Computed values

Na2CoO3 (C2/m); HSE06; calculated band gap: 2.76 eV
Si2As2Te (Cc); HSE06; calculated band gap: 1.18 eV
CsHgOBr (Cmcm); HSE06; calculated band gap: 3.59 eV
LiAuI4 (Pc); HSE06; calculated band gap: 0.95 eV
Ba2RuH4 (I4/mmm); r2SCAN; calculated band gap: 0.00 eV
KYS2 (R-3m); r²SCAN+rVV10; calculated band gap: 2.67 eV; vs measured: KYS2 (R-3m): band gap 4.01 eV (doped, band edge in photoluminescence excitation)
K2MgSn (P63/mmc); HSE06; calculated band gap: 0.20 eV
LaPt2Si (Pnma); r2SCAN; calculated band gap: 0.00 eV
NiZrS2 (Pnma); HSE06; calculated band gap: 0.53 eV
LuPtBe (P63/mmc); r2SCAN; calculated band gap: 0.00 eV
KAu3Se2 (P-3m1); HSE06; calculated band gap: 1.64 eV
TlF3 (Pm-3m); HSE06; calculated band gap: 2.53 eV
Tl3VO6 (Cm); HSE06; calculated band gap: 1.38 eV
Cu2PdCl4 (Cmce); HSE06; calculated band gap: 1.74 eV
LiLuC (P4/nmm); r2SCAN; calculated band gap: 0.00 eV
Zr2HgS (R-3m); HSE06; calculated band gap: 0.00 eV